Computed values

Crystal & Space group & Case & Theory & Result & experiment \\
\hline
V6ZnSn & P4/mmm & - & r²SCAN & cell volume per atom 14.8 Å^3/atom & - \\
O₇Ta₂V & Pnna, orthorhombic & - & r2SCAN+U+rVV10 & mass density 7.76 g/cm^3; E_compound − E_competing phases 47 meV atom⁻¹ & - \\
Tl3PbNi4O14 & R-3m & - & r2SCAN+DMFT at 600 K & DMFT magnetic-ion character of the band-edge states (lesser of the two edge values, 0 if there is no gap or a broad band defines it) 2 % & - \\
Ni₂O₄Ti & Fd3̄m, cubic & - & r2SCAN+U & maximum atomic magnetic moment μ_max 1.69 μB; net magnetization 0.64 T; FM stabilisation energy against the most favourable competing order 1 meV per magnetic atom & - \\
BLiO₄Si & Pc, monoclinic & - & r²SCAN & maximum longitudinal piezoelectric constant e33 0.58 C/m²; maximum longitudinal piezoelectric coefficient d33 3.1 pC/N; g33,max 57.1 mV m/N; maximum shear-mode piezoelectric charge coefficient 4.8 pC/N; piezoelectric d coefficient for hydrostatic loading 0.9 pC/N; maximum thickness-extensional electromechanical coupling k_t² 2.9 % & - \\
Cs₂O₇Se₂ & P1, triclinic & (0 1 1̄)-oriented surface & r²SCAN & surface energy σ 0.15 J/m² & - \\
As₃BHf₅ & P6₃/mcm, hexagonal & - & r²SCAN & net magnetization 0.00 μB/atom & - \\
AsSbSn₃ & R3m, rhombohedral & - & r2SCAN+rVV10 & mass density 6.76 g/cm^3; E_compound − E_competing phases 31 meV atom⁻¹; cohesive energy per atom 3.27 eV/atom; DOS at the Fermi level 0.31 per eV per atom & - \\
Au & Fm-3m & - & r²SCAN & cell volume per atom 17.5 Å^3/atom & volume = 16.88 Å³/atom (293 K, diffraction) \\
MgMn2ZnGe2 & P4mm & - & r²SCAN & shear elastic modulus 36 GPa; Young's modulus of elasticity 93 GPa & - \\
Ni3Pd9B2 & P-3m1 & - & r²SCAN & E_f -0.03 eV/atom & - \\
MnRu₃Si₄ & P2₁, monoclinic & - & r²SCAN & computed band-gap energy 0.00 eV & - \\